Simulation summary

With hybrid DFT (HSE06), we obtain for rhombohedral SrAg6F8 in R-3 a calculated electronic band gap of 2.3 eV. With HSEsol, we obtain for trigonal CaLa3Al8 in P3m1 a calculated electronic band gap of 0.0 eV. With rev-vdW-DF2, we obtain for Ca3W2As6 in I4/mmm a calculated electronic band gap of 0.0 eV. Calculations on rhombohedral MgIn2PbCl6 in R3 with hybrid DFT (HSE06) yield a calculated electronic band gap of 4.2 eV. Calculations on L12 CrPd3 (strained +4.5% in shear between [110] and [001]) with hybrid DFT (HSE06) (remark: not the ground state) yield a calculated electronic band gap of 0.0 eV. With rev-vdW-DF2, we obtain for In2SnSTe2 in P3m1 a calculated electronic band gap of 0.0 eV. With DSH, we obtain for In2GaAl2N5 in R3m a calculated electronic band gap of 2.3 eV. With DFT (r2SCAN), we obtain for tetragonal Ti2Pt2NiCuAl2 in P-4m2 (-3% strain along [001], no Poisson relaxation) a calculated electronic band gap of 0.0 eV. With HISS, we obtain for cubic CuSnBi in F-43m (P = 3 GPa) a calculated electronic band gap of 0.0 eV. Calculations on hexagonal Sc3Rh3Ge2Si in P-62m with PBEsol+DMFT yield a calculated electronic band gap of 0.0 eV. Calculations on antifluorite magnesium germanide with hybrid DFT (HSE06) yield a calculated electronic band gap of 0.5 eV. In the lab, it shows a band gap of 0.57 eV (CaF2 type, indirect, optical). With hybrid DFT (HSE06), we obtain for tetragonal RbLiGa2S4 in I-4 a calculated electronic band gap of 3.6 eV. With hybrid DFT (HSE06), we obtain for tetragonal ScZrCuZn in P4mm (in the unit cell of ScZrAuZn) a calculated electronic band gap of 0.0 eV. Calculations on Li3CrMo2O6 in C2/m with PBEsol+DMFT (remark: not the ground state) yield a calculated electronic band gap of 0.0 eV. With N12, we obtain for trigonal HfSn2O6 in P-31m (-1.2% strain applied along the [0001] axis) a calculated electronic band gap of 3.1 eV. Calculations on tetragonal Y2Sc4In2PN in I4/mmm with hybrid DFT (HSE06) yield a calculated electronic band gap of 0.0 eV. With hybrid DFT (HSE06), we obtain for orthorhombic Cd4MgSe2Te3 in Imm2 a calculated electronic band gap of 1.6 eV. With HSE03+SOC, we obtain for NaBiHf2O6 in R3 a calculated electronic band gap of 4.1 eV. Calculations on orthorhombic Li4Al3 in Immm with DFT (r2SCAN) yield a calculated electronic band gap of 0.0 eV. With BEEF-vdW, we obtain for monoclinic LaSeO3F in P2_1/m a calculated electronic band gap of 4.0 eV. With hybrid DFT (HSE06), we obtain for orthorhombic tin monosulfide in Pnma a calculated electronic band gap of 1.3 eV. Experiment gives SnS (Pnma) a band gap of 1.15 eV (orthorhombic layered, 80 K, optical absorption). Calculations on orthorhombic BaAg2GeSi in Fmm2 with HSE12s yield a calculated electronic band gap of 0.0 eV. With optB86b-vdW, we obtain for hexagonal MoRu3 in P6_3/mmc (in the unit cell of MoCo3) a calculated electronic band gap of 0.0 eV. With DFT-PBEsol, we obtain for orthorhombic HfWPt4 in Pmmm a calculated electronic band gap of 0.0 eV. Calculations on tetragonal BeCdSe2 in P-4m2 (+1% (001) biaxial strain) with r2SCAN+D3(BJ) yield a calculated electronic band gap of 2.1 eV. Calculations on rhombohedral Hg2Zn3Se4Te in R3m (-0.5% (0001) biaxial strain) with hybrid DFT (HSE06) yield a calculated electronic band gap of 0.6 eV. With r2SCAN+SOC, we obtain for orthorhombic FeNi4 in Immm (+3% (100) biaxial strain) a calculated electronic band gap of 0.0 eV. With hybrid DFT (HSE06), we obtain for triclinic In2AuAlSb2P2 in P1 a calculated electronic band gap of 1.0 eV. Calculations on Ge3Si in R3m with HSE12 yield a calculated electronic band gap of 1.2 eV. With HSE12s, we obtain for SrMgCdN2 in I4mm (on the lattice of SrMgZnN2) a calculated electronic band gap of 1.1 eV. With PBEsol+SOC, we obtain for tetragonal ScZrCoZn in P4mm (strained +1.5% in shear between [001] and [100]) a calculated electronic band gap of 0.0 eV. Calculations on orthorhombic BaCuAg in Amm2 with HSEsol yield a calculated electronic band gap of 0.0 eV.